{"compound": "PbSrSn2O6", "space_group": "Fm-3m", "method": "MACE-MPA-0 (machine-learned potential)", "bulk modulus [GPa]": 133}
{"compound": "Ir₃Co", "space_group": "Cmmm", "system": "under biaxial strain of +2.25% in the (001) plane", "method": "PW91", "magnetic moment [μB per atom]": 0.0}
{"compound": "β-Si₃N₄", "space_group": "P6₃/m", "system": "under biaxial strain of -1.5% in the (10-10) plane", "method": "DFT (PBEsol)", "volume [Å³ per atom]": 10, "measured": "unstrained Si3N4 (P63/m): volume = 10.40 Å³/atom (295 K, diffraction)"}
{"compound": "In2GaAs3", "space_group": "Imm2", "method": "PET-OMat-S (machine-learned potential)", "volume [Å³ per atom]": 28}
{"compound": "InGaAl₂Se₆", "space_group": "Cm", "system": "under biaxial strain of +2.4% in the (001) plane", "method": "DFT-LDA", "volume [Å³ per atom]": 27}
{"compound": "GeBi3SbTe7", "space_group": "P3m1", "system": "+2.4% biaxial strain in the (0001) plane", "method": "GLLB-SC", "calculated band gap [eV]": 0.7}
{"compound": "Mg₂ZrSnO₆", "space_group": "P4/mmm", "method": "DFT (PBE)", "volume [Å³ per atom]": 13}
{"compound": "Li2Fe3TeO8", "space_group": "P63mc", "system": "+0.75% biaxial strain in the (0001) plane", "method": "DFT (PBE)", "remark": "doubtful", "density of states within about 0.4 eV of the Fermi level [states/eV per atom]": 0.500}